high-temperature Ru2Ge3 / OFR2 / calculated smallest direct gap 0.422 eV; vs observed: band gap 0.34 eV (high-temperature, thermal gap)
Li2GeSe3 (Imm2) / hybrid DFT (HSE06) / calculated smallest direct gap 1.591 eV / hole mass (harmonic mean over directions) 0.896 m_e
cassiterite (tin dioxide) / DFT (r2SCAN) / calculated smallest direct gap 1.768 eV; vs observed: band gap 3.6 eV (300 K, optical)
Pb2HgSSe2 (P3m1, trigonal) / N12 / calculated smallest direct gap 0.600 eV
Y2O2ClBr (P4mm) / hybrid DFT (HSE06) (remark: doubtful: it relaxed to a cell whose proportions differ from the given one's by over 8%) / calculated smallest direct gap 6.150 eV / hole mass (harmonic mean over directions) 0.958 m_e
LiGeP (P3m1, trigonal) / DFT (LDA) / calculated smallest direct gap 1.678 eV
InAlN2 (R3m, rhombohedral), (10-10) in-plane biaxial strain of +3%, no out-of-plane cell relaxation / evGW0@r2SCAN / calculated smallest direct gap 1.569 eV; vs observed: Al0.5In0.5N (alloy, wurtzite, P63mc): optical gap 2.56 eV (film, sputtered on sapphire, degenerate n-type 10^20-10^21 cm-3, Burstein-Moss shifted)
BiAlO3 (P4mm, tetragonal), under 10 GPa pressure / hybrid DFT (HSE06) / calculated smallest direct gap 3.613 eV
wurtzite SiGe, biaxially strained by -1.2% in the (0001) plane / M08-HX / calculated smallest direct gap 3.649 eV
Al6PAs5 (C222, orthorhombic) / hybrid DFT (HSE06) / calculated smallest direct gap 2.118 eV
BaLaAgS2Se (Cmcm) / DD-PBE0 / calculated smallest direct gap 2.927 eV
SrBiBS4 (C2/m), -2.4% biaxial strain in the (100) plane / MS1 / calculated smallest direct gap 2.093 eV